Simulation summary

Li4Hf3S8 (R-3m) was studied in r2SCAN+rVV10, where its density equals 4.93 g/cm³, its energy above competing phases equals 76 meV/atom and its cohesive energy equals 5.10 eV/atom.

rocksalt PbTe (Fm3̄m) was studied in r2SCAN, where its shear modulus equals 26 GPa and its Young's modulus equals 65 GPa. Experimentally, it has a shear modulus of 23.1 GPa and a Young's modulus of 58 GPa.

Within r2SCAN, the (101) facet of TiNb₄C₄ (C2/m) (remark: on (101), with the saddle 0.41 eV below the gas) is found to have a barrier to splitting gaseous NH3 in r2SCAN of 0.00 eV.

Within r2SCAN+rVV10, Sc₄SbTe₃ (I4/mmm) (remark: 89% if the elements aren't told apart) is found to have a share of the equilibrium shape on its main form of face of 60 %.

Within r2SCAN+rVV10, against HSE06's band edges, Cr at the In position (CrIn) in CdInPSe (R3m) is found to have a defect's donor level, below the conduction-band bottom of 0.68 eV, a defect's acceptor level, above the valence-band top of 1.15 eV and a defect's deepest level, from the nearer band edge of 0.68 eV.

PdSO₃ (P2₁/m) was studied in r2SCAN+rVV10, where its binding energy of a hydrogen-like donor equals 285.3 meV, its orbital radius of a hydrogen-like donor equals 3.82 Å and its static permittivity that screens a point charge equals 6.6.

Within r2SCAN, O in an interstitial position (Oᵢ) in Hf₄SiN₃ (P6₃/mmc) (remark: with the framework broken) is found to have a binding energy of one added O atom of 3.56 eV.

Within r2SCAN+rVV10, the (110) facet of CuMg₂GaS₄ (I4̄2m) is found to have a surface energy of 0.73 J/m².

Sc₅Cu₂ (C2/c) was studied in r2SCAN, where its mean energy of a set of vacancies equals 1.30 eV.

Within r2SCAN, the (001) facet of Hf₄N₃ (C2/m) is found to have a work function of 3.48 eV.

CdZn₃Se₄ (I4̄2m) was studied in the study of doping limits (r2SCAN, against HSE06's band edges), where its p-type doping limit above the valence-band top equals -0.36 eV and its n-type doping limit below the conduction-band bottom equals -0.34 eV.

Within r2SCAN, kanonaite (MnAlSiO₅) is found to have a volume of 11.5 Å³ per atom.

Within vdW-DF3-opt2, Sn₂Te₃ (R3̄m) is found to have a density of 6.55 g/cm³, an energy above competing phases of 33 meV/atom and a states at Fermi level of 0.48 per eV per atom.

BiIn₃Te₂ (P3̄m1) was studied in r2SCAN+rVV10, where its volume equals 29.7 Å³ per atom.

BaYCuSe₃ (Cmcm) was studied in r2SCAN, where its energy of formation equals -1.85 eV per atom.

Within r2SCAN, Zr₂V₂C₃ (Pm) is found to have a net moment of 0.00 μB per atom.

Sc₂HfO₅ (Pnma) was studied in the study of doping limits (r2SCAN, against HSE06's band edges), where its n-type doping limit below the conduction-band bottom equals 1.23 eV and its p-type doping limit above the valence-band top equals 2.28 eV.

RbAu(SeO₄)₂ (C2/m) was studied in r2SCAN, where its electrons' distance to the next band at their edge equals 3.15 eV, its holes' least distance to the next band, among the states near their edge equals 0.38 eV, its hole mass in the lightest direction equals 1.97 mₑ, its distance from the holes' edge to the other spin's equals 0.00 eV and its holes' distance to the next band at their edge equals 0.62 eV.

Within r2SCAN, the (110) facet of NiRhAs (Pnma) (ISPIN = 1) is found to have a work function of 4.84 eV.

Within r2SCAN, ErAuAl₄Si₂ (R3̄m) is found to have a bulk modulus of 96 GPa.

The (211) facet of In₃SbSe₂ (I4/mmm) was studied in r2SCAN+rVV10, where its work function equals 4.40 eV.

Tm₂PdAs (P2₁/m) was studied in r2SCAN, where its shear modulus equals 39 GPa and its Young's modulus equals 102 GPa.

Within HSE06, BaZn(SeO₃)₂ (P2₁/c) is found to have a calculated band gap of 5.36 eV. When BaZn(SeO3)2 (phase not stated) is measured, the optical gap is 3.8 eV (monoclinic).

Within DD-r2SCANH, keatite (SiO₂) (P4₃2₁2) is found to have a calculated band gap of 10.40 eV. In experiments on SiO2 (hexagonal, P3121), the band gap is 8.9 eV (direct).